Computed values

* Ga6Te3Se2S, isolated sheet: GGA-PBE (remark: doubtful) E_vac − E_CBM 4.1 eV
* rock salt CaSe(1 1 0) surface, 8.3 Å thin film: DFT-LDA E_vac − E_CBM 2.7 eV; vs measured: CaSe (Fm-3m): electron affinity = 2.32 eV (temperature dependence of conductivity and thermionic emission)
* InScZnO4(11-20) surface (space group R3m, rhombohedral), 8.5 Å thin film: GGA-PBEsol E_vac − E_CBM 3.5 eV
* ordered InSe0.5S0.5, isolated sheet, in-plane strain ε_xx = ε_yy = -1.2%: HSEsol (remark: doubtful) E_vac − E_CBM 4.1 eV
* zinc blende Si0.5Sn0.5(1 1 0) surface, hydrogen-terminated film, 4.3 Å thick: GGA-PBE E_vac − E_CBM 3.1 eV
* BeZnO2(1 1 0) surface (space group I-42d, tetragonal), 9.1 Å thin film: RPBE+D3 E_vac − E_CBM 3.5 eV
* zircon (ZrSiO4), (1 1 0)-oriented surface, 4.7 Å thin film: RPBE E_vac − E_CBM 3.8 eV
* BAlN2(11-20) surface (space group P3m1, trigonal), 7.1 Å thin film: MS2 E_vac − E_CBM 2.3 eV
* O3-NaCoO2 (space group R-3m), (11-20) surface, 7.2 Å film: r²SCAN E_vac − E_CBM 3.1 eV
* ordered Bi2S0.5Se2.5 (space group C2/m, monoclinic), isolated sheet, layer count 1: PBE+D3(BJ) E_vac − E_CBM 5.0 eV
* GaAlN2 (space group Cm), (010) surface, 7.9 Å film: PBE+D3 E_vac − E_CBM 3.5 eV
* ordered Sc0.5Al0.5N(11-20) surface (space group P3m1, trigonal), 10.0 Å thin film: HSE E_vac − E_CBM 1.7 eV
* GaAlPSb, (11-20) film, about 8 Å thick (on the ordered crystal's own axes), with N for the outermost Sb: GGA-PBE E_vac − E_CBM 3.9 eV
* 6H-ZnS (space group P63mc), (10-10) surface, 10.8 Å film: GGA-PBEsol E_vac − E_CBM 4.0 eV; vs measured: ZnS (zincblende, F-43m): electron affinity = 3.9 eV
* As4P3Br3, sheet: MS2 (remark: doubtful) E_vac − E_CBM 4.4 eV
* 2H-Ge(10-10) surface, hydrogen-terminated film, 10.4 Å thick: GGA-PBEsol E_vac − E_CBM 3.6 eV
* GeSb2Se4, Te substituting for Se (site 4 of 4) in a sheet, 1 in 16: rev-vdW-DF2 (remark: doubtful) E_vac − E_CBM 4.8 eV
* SiO2(0 1 0) surface (space group Cc, monoclinic), 4.4 Å thin film: GGA-PBEsol E_vac − E_CBM 2.9 eV; vs measured: SiO2 (amorphous): electron affinity = 0.9 eV (300 K, approximate)
* Al3N2As (space group Imm2), (100) surface, 6.6 Å film: PBE+D3(BJ) E_vac − E_CBM 3.4 eV
* MgSiO3(11-20) surface (space group R3c, rhombohedral), 4.8 Å thin film: r²SCAN E_vac − E_CBM 2.5 eV
* Sc2O3(0001) surface (space group R-3c, rhombohedral), 7.1 Å thin film: GGA-PBE E_vac − E_CBM 3.6 eV
* AlB2N3(1 0 0) surface (space group Imm2, orthorhombic), 6.8 Å thin film: HSEsol E_vac − E_CBM 3.0 eV
* TiS3 (space group P21/m, monoclinic), isolated sheet, 3 layers thick: DFT-LDA E_vac − E_CBM 5.4 eV
* ordered Cd0.5Zn0.5S(11-20) surface (space group R3m, rhombohedral), 5.9 Å thin film: PBE+D3(BJ) E_vac − E_CBM 3.8 eV